DFT results

MoTa(110) surface (space group Pmmm), 11.7 Å film
functional: HSE06 hybrid DFT
D(E) averaged from about 0.2 eV below to about 0.2 eV above EF: 0.530 states/eV per atom

Cu2Co2MoTi3 (space group P4mm), neutral Co vacancy, 32-atom cell
functional: GGA-PBEsol
D(E) averaged from about 0.4 eV below to about 0.4 eV above EF: 0.748 states/eV per atom

Sn4CuAu2 (space group C2/m)
functional: HSE12s
D(E) averaged from about 0.4 eV below to about 0.4 eV above EF: 0.334 states/eV per atom

GaAgAu2Ba (space group I-4m2)
functional: HSE06 hybrid DFT
calculated VBM–CBM gap: 0.00 eV

WTa2O6 (space group P4_2/mnm)
functional: r2SCAN meta-GGA
lattice constant a: 4.951 angstrom
unit-cell edge length c: 8.469 angstrom
ρ_calc: 10.27 g/cm³
average nearest-neighbour interatomic distance: 2.013 angstrom
shortest interatomic contact: 1.980 angstrom

SrSi6 (space group Cmcm)
functional: r2SCAN meta-GGA
lattice constant a: 4.467 angstrom
b lattice parameter: 10.28 angstrom
unit-cell edge length c: 11.76 angstrom
observed: b = 10.256, c = 11.698 Å (293 K, Guinier X-ray powder diffraction, on the paper's own axes)

ZrHf7N8 (space group P-1), O-for-N substitution (site 3 of 4), 1 in 16
functional: HSE06 hybrid DFT
D(E) averaged from about 0.4 eV below to about 0.4 eV above EF: 0.264 states/eV per atom

BaW2O6 (space group C2/m), V substituting for W, 1 in 8
functional: GGA-PBEsol
substitution energy E_sub: -0.19 eV